MoPtS4 (P-3m1) / PET-MAD-S 1.6 (machine-learned potential) (remark: doubtful: it includes the strain energy of another functional's geometry) / formation energy -0.39 eV atom⁻¹
Al$_{2}$PBi (R3m, rhombohedral) / MACE-MPA-0 (machine-learned potential) / average volume per atom 26.0 A^3/atom
Nb2Mo2SSe7 (P3m1), +1.6% uniaxial strain along [1-100], other dimensions held / PBE+D3(BJ) / average nearest-neighbor distance ⟨d$_{NN}$⟩ 2.540 Å / minimum first-shell distance around Se 2.538 Å / longest Se–X distance (X = first-shell neighbor) 2.604 Å
BaCaTi$_{2}$O$_{6}$ (P4/mmm, tetragonal), +3% biaxial strain in the (110) plane / GLLB-SC / m$_{h}$* (harmonic average over directions) 1.490 mₑ
Ge / LDA / modulus of rigidity (Hill average) 48.54 GPa / aggregate Young's modulus Y (VRH) 118.7 GPa / elastic modulus C$_{11}$ 119.1 GPa / elastic modulus C$_{12}$ 47.39 GPa / elastic modulus C$_{44}$ 59.43 GPa / Hill-averaged Poisson ratio 0.223; vs measured: shear modulus 54.5 GPa (isotropic aggregate from single-crystal elastic constants), Young's modulus 130.3 GPa (cubic, 298 K), C11 128.5 GPa (300 K), C12 48 GPa (diamond), C44 66.66 GPa (single crystal, 298 K), Poisson's ratio 0.278 (close to -s12/s11, cube-axis value)
PbSnF4 (R-3m) / HSE06@PBE / calculated smallest valence-to-conduction band gap at the same k-point 4.549 eV; vs measured: PbSnF4 (fluorite, Fm-3m): band gap 3.5 eV (quenched to room temperature)
Li$_{3}$TlTe$_{3}$ (Pm$\bar{3}$m, cubic), +1% biaxial strain in the (111) plane, other dimensions held / PBE / average nearest-neighbor distance ⟨d$_{NN}$⟩ 3.033 Å / minimum first-shell distance around Tl 3.033 Å / longest Tl–X distance (X = first-shell neighbor) 3.033 Å
Zn$_{2}$GeSiN$_{4}$ (P2$_{1}$, monoclinic), +0.5% biaxial strain in the (001) plane / PET-MAD-S 1.6 (machine-learned potential) / elastic strain energy 0.641 meV/atom / mean in-plane stress (negative in compression) 1.900 GPa
BaAl$_{2}$ZrO$_{6}$ (P4/mmm, tetragonal) / WC / formation energy -2.95 eV atom⁻¹
ε-Ag$_{3}$Sn / rSCAN / average volume per atom 18.7 A^3/atom; vs measured: volume 18.49 Å³/atom (diffraction)
Ti$_{3}$SiO$_{8}$ (C2/m, monoclinic), +2% biaxial strain in the (001) plane, other dimensions held / rigid-ion Morse (force field) / elastic strain energy 13.86 meV/atom / mean in-plane stress (negative in compression) 10.73 GPa
α-cristobalite SiO2 (P41212) / r2SCAN (remark: doubtful: it includes the strain energy of another functional's geometry) / energy difference ΔE with respect to the P6222 phase -1.84 meV/atom